1. Cl8Mg5Nb2Se4 [P-3m1, #164]: HSE06 theoretical lowest direct bandgap 1.31 eV
2. lanarkite (O5Pb2S): HSE06 theoretical lowest direct bandgap 4.48 eV
3. BeNaP [P4/nmm, #129]: HSE06 theoretical lowest direct bandgap 2.29 eV, theoretical density 2.22 g/cm3
4. GeI2 [P41212, #92]: HSE06 theoretical lowest direct bandgap 2.32 eV [experimental value: GeI2 (P-3m1): band gap 2.59 eV (optical measurement)]